{"compound": "wakefieldite (YVO4)", "method": "DFT (PBEsol)", "unit cell dimension a [angstrom]": 7.109, "length of lattice vector c [angstrom]": 6.239, "expt.": "a = 7.1, c = 6.28 Å (powder XRD)"}